1. cubic hafnium(IV) nitride [I4̄3d, no. 220], iridium substitutional on hafnium (Ir_{Hf}), substitution level 1/12: rev-vdW-DF2 (remark: doubtful: it includes the strain energy of another functional's geometry) ΔE_sub 7.51 eV
2. Ca₂VO₄, (010) slab, slab thickness of about 14 Å, surface indexed in the ordered cell: PBEsol lattice constant a 3.176 Å, b-axis lattice constant 5.623 Å, average nearest-neighbor distance 2.016 Å, thickness d from the bottommost to the topmost atom 12.46 Å
3. CdHg2Te3 [Pm], Ga substituting for Hg (site 3 of 4), 1 in 8: HSE06 ΔE_sub 0.43 eV
4. Ti₄Hf₃C₃N₄ [I4mm, no. 107]: M11-L DOS within ~0.4 eV of EF 0.358 states/eV per atom
5. alpha-PbO2 [Pbcn], (010) surface, 8.9 Å film: HSE12s (remark: doubtful: it includes the strain energy of another functional's geometry) surface energy per unit area 1.03 J m⁻²
6. BaCuBSe₃ [C2/m, no. 12], (100) surface, 10.3 Å thick film: HSE12s+SOC (remark: doubtful: it includes the strain energy of another functional's geometry) surface energy per unit area 0.30 J m⁻²
7. Zr₅Rh₄Cu [P4/mmm, no. 123], (110) surface, 4.6 Å thick film: r2SCAN workfunction 3.80 eV
8. CaAg₄Zn₂ [I4/mmm, no. 139], (100) surface, 10.4 Å thick film: vdW-DF-cx (remark: doubtful) DOS within ~0.2 eV of EF 0.427 states/eV per atom
9. Ti5NbAl6 [Immm], (001) surface, 5.9 Å film: PBEsol workfunction 4.09 eV
10. KH₃Cu₂S₂O₁₀ [C2/m, no. 12], neutral missing copper atom (V_{Cu}), supercell size: 36 atoms: LDA+U total spin moment ms of the cell 1 μ_B, largest local spin magnetic moment μ_spin 0.663 μ_B
11. NiAg₂Cu₄ [R3m, no. 160], (112̄0) surface, 4.0 Å thick film: HSE06 net spin moment 0.12 μ_B/atom
12. CoIrRu₁₆ [C2/m, no. 12]: PET-OMat-S (machine-learned potential) VRH shear modulus G 172.1 GPa, Hill-averaged Young's modulus 430.6 GPa, maximum phonon frequency at Γ (simulation cell) 233.2 cm⁻¹, ΔH_mix relative to IrRu₈ (I4/mmm) and CoRu₈ (I4/mmm) 1.131 meV per atom, VRH Poisson's ratio 0.251, polycrystalline longitudinal sound velocity 6.414 km/s
13. Co₄Pd₃Ni₃ [P3m1, no. 156], zinc substitutional on palladium (Zn_{Pd}) (site 3 of 3), 11.1% Zn doping: PBEsol (remark: doubtful: differences from other cells or methods may come from unequal k-meshes, smearings or other settings) total spin moment ms of the cell 28.94 μ_B
14. Sc₄Pd₂AgIn [R3̄m, no. 166], (101̄0) surface, 6.8 Å thick film: rev-vdW-DF2 DOS within ~0.2 eV of EF 0.784 states/eV per atom
15. Sc₃Co₂Ga [P4/mmm, no. 123], nickel substitutional on cobalt (Ni_{Co}), substitution level 1/8: r2SCAN DOS within ~0.4 eV of EF 0.425 states/eV per atom, spin polarization near the Fermi level 23.48 %, total spin moment ms of the cell 4.465 μ_B, largest local spin magnetic moment μ_spin 1.282 μ_B
16. SrMgAg [P4/nmm]: r2SCAN+SOC calculated band gap 0.00 eV
17. BaCaMn₄Bi₄ [Pm, no. 6]: r2SCAN+rVV10 (remark: not the ground state) calculated band gap 0.00 eV
18. Rb5Cl4I [C2/m], (110) surface, 13.4 Å film: HSE12 conduction band minimum below the vacuum level 1.17 eV
19. Fe₃Ni [P2/m, no. 10]: PBEsol+DMFT largest persistent d-electron local moment in the paramagnet 2.045 μ_B, largest instantaneous d-shell moment m_inst 2.488 μ_B
20. PuH₃ (plutonium trihydride) [P6₃/mmc, no. 194], yttrium substitutional on plutonium (Y_{Pu}), substitution level 1/6: PBEsol+SOC (remark: not the ground state) DOS within ~0.4 eV of EF 0.946 states/eV per atom, total spin moment ms of the cell 22.52 μ_B, largest local spin magnetic moment μ_spin 4.414 μ_B, highest atom-resolved orbital moment mL in absolute value 2.701 μ_B
21. SrRh₃Zn₂ [P6/mmm, no. 191]: r2SCAN K0 127 GPa
22. BiGaTeO₆ [P312, no. 149], (112̄0) surface, 7.8 Å thick film: HSE06 calculated direct gap Eg,dir 3.555 eV [observed: bulk BiGaTeO6 (P312): band gap 3.49 eV (298 K, UV-vis diffuse reflectance)]
23. ScIr2Ga4 [R-3m], Sn substituting for Ga (10-fold site), 1 in 16: r2SCAN ΔE_sub 0.68 eV
24. WV₂IrO₈ [Imm2, no. 44], (100) surface, 9.8 Å thick film: HISS (remark: doubtful: this k-mesh is coarse for a metal) workfunction 6.04 eV